First-principles data

Cd5SSe3Te [R3m] | PBEsol | C44 12.94 GPa | Poisson's ratio νH in the Hill approximation 0.364 | polycrystalline P-wave velocity 3.557 km s⁻¹ | polycrystalline transverse sound velocity 1.643 km s⁻¹ | elastic-constant Debye temperature TD 180.3 K
ZrS [P-62m] | HSE06 | volume 19.5 Å3/atom [measured: ZrS (P4/nmm): volume 19.88 Å³/atom (diffraction)]